triclinic ordered Ga0.5Al1.5O3 in P-1, No. 2 / r2SCAN / net moment 0.00 μB per atom
cubic Ti2Co3RhSn2 in Pn-3m, No. 224 / r2SCAN / largest atomic moment 1.40 μB / magnetisation 0.40 T / size of the spin polarisation at Fermi level 100 % / lead of parallel spins over the best other order 94 meV per magnetic atom
orthorhombic YVSi in Pnma, No. 62, double counting: fixed, bands: r2scan, kelvin: 600 / r2SCAN+DMFT at 600 K with a fixed double counting, paramagnetic / paramagnet's gap by DMFT 0.0 eV / paramagnet's largest lasting local moment along one axis by DMFT 1.04 μB / largest instantaneous local moment along one axis by DMFT 2.15 μB
FeB-type TiSi in Pnma / PBEsol / shear modulus 105 GPa / Young's modulus 258 GPa [experiment: Young's modulus 264 GPa (polycrystal, nanoindentation at 50 mN)]
monoclinic Sr2InGaO5 in P2_1/c, No. 14 / r2SCAN / net moment 0.00 μB per atom
SbI2Cl7 in P-1 / G0W0 with spin-orbit coupling / calculated band gap 2.81 eV
tetragonal VCu2Zn in P4/mmm, No. 123 / r2SCAN / largest atomic moment 0.82 μB / magnetisation 0.00 T / size of the spin polarisation at Fermi level 2 % / lead of parallel spins over the best other order -7 meV per magnetic atom
tetragonal NiGe4 in I4/mmm, No. 139 / r2SCAN / energy of formation 0.09 eV per atom
half-Heusler ZrNiSi / r2SCANh / volume 16.1 Å³ per atom
rhombohedral CoFe3O6 in R3, No. 146 / r2SCAN / volume 9.6 Å³ per atom
tetragonal ordered Sc0.8In0.2N in I4/mmm, No. 139 / r2SCAN / energy of formation -1.41 eV per atom
tetragonal Ni2Pd5Cu4Au in P4/mmm, No. 123 / PBEsol / volume 13.1 Å³ per atom